First-principles data

Compound & Space group & System & lab value & Theory & Remark & Result \\
\hline
LaMnGe & P4/nmm & -1% uniaxial strain along [001] & unstrained LaMnGe (P4/nmm): ordered moment 2.41 μB (for Mn, 280 K, neutron powder diffraction) & r2SCAN & doubtful: it relaxed to a cell whose proportions differ from the given one's by over 8% & DOS within ~0.2 eV of E$_{F}$ 0.456 states/eV per atom; DOS spin polarization near E$_{F}$ -52.70 %; maximum spin magnetic moment on a single atom 4.024 μ_B; orbital magnetic moment μ$_{L}$ of the most magnetic species 0.006 μ_B; strain energy 0.353 meV atom⁻¹; uniaxial stress σ (positive in tension) -0.564 GPa \\
MgCd4O5 & I4/m & +1% uniaxial strain along [100] & - & PBEsol & - & DOS within ~0.2 eV of E$_{F}$ 0.129 states/eV per atom; strain energy 0.479 meV atom⁻¹; uniaxial stress σ (positive in tension) 1.338 GPa \\
Zr$_{4}$RuCo & I422 & - & - & PBEsol & - & DOS within ~0.2 eV of E$_{F}$ 1.032 states/eV per atom \\
Hf6CoSe2 & P-62m & +2.4% uniaxial strain along [1-100], other dimensions held & - & PBEsol & - & DOS within ~0.2 eV of E$_{F}$ 0.538 states/eV per atom; strain energy 6.959 meV atom⁻¹; uniaxial stress σ (positive in tension) 5.047 GPa \\
Y$_{6}$NiGe$_{2}$ & P$\bar{6}$2m & +2% biaxial strain in the (10-10) plane & - & LDA & - & DOS within ~0.2 eV of E$_{F}$ 1.391 states/eV per atom \\
RuNi$_{3}$Al$_{4}$ & P4/mmm & - & - & r2SCAN & - & DOS within ~0.2 eV of E$_{F}$ 0.441 states/eV per atom; Voigt–Reuss–Hill shear modulus 89.64 GPa; Young's modulus (Voigt–Reuss–Hill average) 232.0 GPa; elastic modulus C$_{11}$ 335.1 GPa; elastic modulus C$_{12}$ 67.10 GPa; elastic modulus C$_{13}$ 157.6 GPa \\
Li$_{7}$Cu & Pmmm & - & - & LDA & - & DOS within ~0.2 eV of E$_{F}$ 0.428 states/eV per atom \\
Cu$_{3}$AsS$_{2}$Se$_{2}$ & Fmm2 & - & - & LDA & - & DOS within ~0.2 eV of E$_{F}$ 0.263 states/eV per atom \\
Nb & R$\bar{3}$m & - & - & vdW-DF-C09 & - & DOS within ~0.2 eV of E$_{F}$ 1.381 states/eV per atom; avg. Fermi velocity v$_{F}$ 4.375 10⁵ m/s \\
BaAg2Ga3 & P6/mmm & - & - & PBEsol & doubtful & DOS within ~0.2 eV of E$_{F}$ 0.394 states/eV per atom \\
MnP-type PdGe & Pnma & at 5 GPa & - & MS2 & - & DOS within ~0.2 eV of E$_{F}$ 0.232 states/eV per atom \\
Zr2CoNi3Ge3 & Amm2 & +2% biaxial strain in the (001) plane & - & AM05 & - & DOS within ~0.2 eV of E$_{F}$ 0.756 states/eV per atom \\
CrMoIr$_{2}$ & P2/m & on the lattice of CrFeIr2 & - & PBEsol & - & DOS within ~0.2 eV of E$_{F}$ 0.695 states/eV per atom \\
CaPt6B2 & P6/mmm & at 4.5 GPa & - & r2SCAN+SOC & - & DOS within ~0.2 eV of E$_{F}$ 0.286 states/eV per atom \\
TiAgAl & P6$_{3}$/mmc & - & - & r2SCAN & - & DOS within ~0.2 eV of E$_{F}$ 0.905 states/eV per atom; Voigt–Reuss–Hill shear modulus 59.55 GPa; Young's modulus (Voigt–Reuss–Hill average) 153.5 GPa; elastic modulus C$_{11}$ 226.6 GPa; elastic modulus C$_{12}$ 87.97 GPa; elastic modulus C$_{13}$ 75.08 GPa \\
Nb$_{3}$B$_{4}$ & Immm & - & - & rVV10 & - & DOS within ~0.2 eV of E$_{F}$ 0.297 states/eV per atom \\
CdPbTeO$_{6}$ & P312 & on the lattice of MnPbTeO6 & - & PBEsol & - & DOS within ~0.2 eV of E$_{F}$ 0.456 states/eV per atom \\
Ni$_{3}$CuAl$_{2}$ & P3m1 & +1.2% biaxial strain in the (11-20) plane & - & HSE06 & - & DOS within ~0.2 eV of E$_{F}$ 0.412 states/eV per atom; strain energy 2.713 meV atom⁻¹; direction-averaged in-plane stress σ$_{ip}$ (positive for tension) 2.951 GPa \\
Ni$_{2}$Ge & P4/nmm & +2% biaxial strain in the (001) plane, other dimensions held & - & MS0 & doubtful: the average over energy may be far from the value at the Fermi level itself, and can even change the other way & DOS within ~0.2 eV of E$_{F}$ 0.285 states/eV per atom \\
Hf$_{6}$PtAl$_{2}$ & P$\bar{6}$2m & -0.8% uniaxial strain along [1-100] & - & PBEsol & - & DOS within ~0.2 eV of E$_{F}$ 0.868 states/eV per atom; strain energy 0.651 meV atom⁻¹; uniaxial stress σ (positive in tension) -1.319 GPa \\
RuCuAl$_{3}$ & I4mm & - & - & WC & - & DOS within ~0.2 eV of E$_{F}$ 0.259 states/eV per atom \\
V$_{2}$AlC & R$\bar{3}$m & - & - & BLYP & - & DOS within ~0.2 eV of E$_{F}$ 0.865 states/eV per atom; avg. Fermi velocity v$_{F}$ 2.374 10⁵ m/s \\
WNb$_{2}$Cr$_{2}$N$_{5}$ & Imm2 & - & - & TASK & - & DOS within ~0.2 eV of E$_{F}$ 0.357 states/eV per atom; DOS spin polarization near E$_{F}$ -2.99 %; maximum spin magnetic moment on a single atom 3.069 μ_B \\
TaRh6Au2 & Immm & - & - & LDA & - & DOS within ~0.2 eV of E$_{F}$ 1.161 states/eV per atom \\
Sc$_{6}$ZnTe$_{2}$ & P$\bar{6}$2m & - & - & OFR2 & - & DOS within ~0.2 eV of E$_{F}$ 1.121 states/eV per atom \\
Ti$_{3}$MnPd$_{4}$ & P4/mmm & -1.6% biaxial strain in the (001) plane & - & SG4 & - & DOS within ~0.2 eV of E$_{F}$ 0.629 states/eV per atom; strain energy 3.558 meV atom⁻¹; direction-averaged in-plane stress σ$_{ip}$ (positive for tension) -2.414 GPa \\
TaW$_{5}$Re & Fmm2 & - & - & r2SCAN & - & DOS within ~0.2 eV of E$_{F}$ 0.548 states/eV per atom \\
MgPtGa & P$\bar{6}$m2 & - & - & LDA & - & DOS within ~0.2 eV of E$_{F}$ 0.316 states/eV per atom; avg. Fermi velocity v$_{F}$ 7.658 10⁵ m/s; energy relative to the I4mm phase -27.35 meV atom⁻¹ \\
TaMoN & P4/nmm & +1% uniaxial strain along [001] & - & PBEsol & - & DOS within ~0.2 eV of E$_{F}$ 0.261 states/eV per atom; strain energy 1.623 meV atom⁻¹; uniaxial stress σ (positive in tension) 4.523 GPa \\
Ti$_{2}$Ta$_{2}$Nb$_{2}$C$_{3}$ & C2/m & -1.5% uniaxial strain along [100] & - & r2SCAN & - & DOS within ~0.2 eV of E$_{F}$ 0.423 states/eV per atom; strain energy 1.159 meV atom⁻¹; uniaxial stress σ (positive in tension) -1.966 GPa \\
La$_{2}$TiAlSe$_{6}$ & Fm$\bar{3}$m & - & - & r2SCAN & doubtful & DOS within ~0.2 eV of E$_{F}$ 0.683 states/eV per atom \\
NiAs-type BeTe & - & at 10 GPa & - & N12 & - & DOS within ~0.2 eV of E$_{F}$ 0.163 states/eV per atom; avg. Fermi velocity v$_{F}$ 6.575 10⁵ m/s \\